MACE-MPA-0 (machine-learned potential) predicts that rhombohedral K<sub>2</sub>SrC<sub>2</sub>O<sub>6</sub> [R-3m] has a lowest optical phonon frequency at Γ (imaginary shown as negative) of 64.00 cm⁻¹.
PBE predicts that hexagonal GaP [P6<sub>3</sub>mc] (at a pressure of 10 GPa) has a lowest optical phonon frequency at Γ (imaginary shown as negative) of 64.47 cm⁻¹ and a direction-averaged optical dielectric constant of 9.823. In the lab, GaP (F-43m) at ambient pressure shows an electronic permittivity of 9.11.
SevenNet-0 (machine-learned potential) predicts that tetragonal Na<sub>3</sub>Cl<sub>2</sub>Br [I4/mmm] has a lowest optical phonon frequency at Γ (imaginary shown as negative) of 58.08 cm⁻¹.
LDA predicts that orthorhombic GaAl<sub>4</sub>As<sub>5</sub> [Imm2] has a lowest optical phonon frequency at Γ (imaginary shown as negative) of 67.66 cm⁻¹, a direction-averaged optical dielectric constant of 10.18 and a polarization-averaged long-wavelength refractive index of 3.191.
PBEsol gives hexagonal MoRu [P-6m2] (at a pressure of 7.5 GPa) a lowest optical phonon frequency at Γ (imaginary shown as negative) of 140.1 cm⁻¹.
LDA predicts that trigonal CdSiBi<sub>2</sub> [P3m1] has a lowest optical phonon frequency at Γ (imaginary shown as negative) of 20.69 cm⁻¹.
MACE-MPA-0 (machine-learned potential) predicts that rhombohedral SnZn<sub>4</sub>O<sub>5</sub> [R3m] has a lowest optical phonon frequency at Γ (imaginary shown as negative) of 25.09 cm⁻¹.
SevenNet-0 (machine-learned potential) predicts that hcp Co [P63/mmc] has a lowest optical phonon frequency at Γ (imaginary shown as negative) of 134.4 cm⁻¹.
PBE gives Ca3PSb [Pmm2] (-0.75% biaxial strain in the (010) plane) a lowest optical phonon frequency at Γ (imaginary shown as negative) of 61.29 cm⁻¹.
PBE gives zinc-blende GaN [F-43m] (+1.5% uniaxial strain along [111]) a lowest optical phonon frequency at Γ (imaginary shown as negative) of 496.2 cm⁻¹ and a direction-averaged optical dielectric constant of 6.255. Experiment gives unstrained GaN (zinc blende, F-43m) an electronic permittivity of 5.35 (single crystal, 300 K).
rSCAN predicts that zinc-blende GaAs [F-43m] (+1.6% [110] uniaxial strain) has a lowest optical phonon frequency at Γ (imaginary shown as negative) of 265.9 cm⁻¹.
MACE-MPA-0 (machine-learned potential) predicts that Sc2InGaO6 [R3] has a lowest optical phonon frequency at Γ (imaginary shown as negative) of 143.9 cm⁻¹.
SevenNet-l3i5 (machine-learned potential) gives monoclinic PdPt<sub>3</sub>Ge<sub>2</sub>Si<sub>2</sub> [Pm] a lowest optical phonon frequency at Γ (imaginary shown as negative) of 23.02 cm⁻¹.
PET-OMat-S (machine-learned potential) gives tetragonal Mn<sub>2</sub>Fe<sub>2</sub>PtNi<sub>5</sub> [P4mm] a lowest optical phonon frequency at Γ (imaginary shown as negative) of 55.81 cm⁻¹.
MACE-MPA-0 (machine-learned potential) predicts that tetragonal La<sub>2</sub>CuSi [P4/mmm] has a lowest optical phonon frequency at Γ (imaginary shown as negative) of 48.68 cm⁻¹.
MACE-MPA-0 (machine-learned potential) gives tetragonal ErCoCuB<sub>2</sub> [I-4m2] a lowest optical phonon frequency at Γ (imaginary shown as negative) of 117.5 cm⁻¹.